{"compound": "Zr13Hg6N8", "space_group": "#164", "method": "r²SCAN, at 300 K with vibrations", "V(300 K) from r2SCAN with phonon contributions [Å3/atom]": 16.45}
{"compound": "inverse spinel magnesium ferrite", "space_group": "#74", "experiment": "MgFe2O4 (P4122): volume = 9.98 Å³/atom (diffraction)", "method": "DFT-r2SCAN", "volume per atom [Å3/atom]": 10.4}
{"compound": "Mo3SiB2", "space_group": "#119", "system": "no spin", "method": "DFT-r2SCAN", "formation enthalpy [eV atom⁻¹]": -0.47}
{"compound": "Mg6ScZr5N12", "space_group": "P2/c", "method": "DFT-r2SCAN", "incompressibility [GPa]": 193}
{"compound": "Sr4SiTeSe", "space_group": "I212121", "method": "DFT-r2SCAN", "total magnetic moment per atom [μ_B/atom]": 0.00}
{"compound": "Au8GeAs15", "space_group": "#1", "method": "DFT-r2SCAN", "total magnetic moment per atom [μ_B/atom]": 0.00}
{"compound": "BaSrScGaSnO3", "space_group": "#57", "system": "(011) facet", "method": "DFT-r2SCAN", "surface energy per unit area [J/m²]": 0.70}
{"compound": "CrVO4-type gallium orthophosphate", "experiment": "GaPO4 (P3121): volume = 12.74 Å³/atom (293 K, diffraction)", "method": "DFT-HSE06", "volume per atom [Å3/atom]": 10.4}